HSE06 gives BeCd2ZnTe4 (R3m) (ε_biax = +1% in the (0001) plane) an atomic volume of 30.8 Å3/atom.
r2SCAN+SOC predicts that LaAg2Al2 (I4/mmm) (ε_biax = +1.5% in the (110) plane) has an atomic volume of 21.8 Å3/atom.
r2SCAN+SOC predicts that Ag2Zn5Al (I4/mmm) has an atomic volume of 15.1 Å3/atom.
LDA gives MgHgS2 (P3m1) an atomic volume of 23.3 Å3/atom.
PBEsol gives TiCrRu2Ir4 (P4/mmm) an atomic volume of 13.6 Å3/atom.
r2SCAN predicts that Co6Zn3Si2Ge (Cmmm) (ε_biax = -1% in the (001) plane) has an atomic volume of 11.0 Å3/atom.
rVV10 predicts that SnS2 (stannic sulfide) (R-3m) (uniaxial [1-100] strain of +4.5%) has an atomic volume of 24.0 Å3/atom.
MACE-MPA-0 (machine-learned potential) gives CoNiPd (Imm2) an atomic volume of 12.6 Å3/atom.
PBEsol predicts that Ti2Se3 (R-3c) has an atomic volume of 19.8 Å3/atom.
MACE-MPA-0 (machine-learned potential) gives Te3SeO12 (P2) an atomic volume of 13.1 Å3/atom.
LDA gives AlBiO4 (P3_121) an atomic volume of 14.2 Å3/atom.
HSE12s gives V2AlZn5 (C222) an atomic volume of 15.4 Å3/atom.
r2SCAN-L gives LaCuSi (P-6m2) an atomic volume of 21.4 Å3/atom. In experiments on LaCuSi (P63/mmc), the volume is 21.41 Å³/atom (diffraction).
BEEF-vdW gives Pb2Sb2O4BrCl (Amm2) (-0.8% uniaxial strain along [001]) an atomic volume of 20.6 Å3/atom.
PBEsol gives Mg3Y (I4/mmm) an atomic volume of 24.3 Å3/atom.
PBEsol predicts that Pd3Zn (Pm-3m) (ε_biax = -1.5% in the (001) plane) has an atomic volume of 14.1 Å3/atom.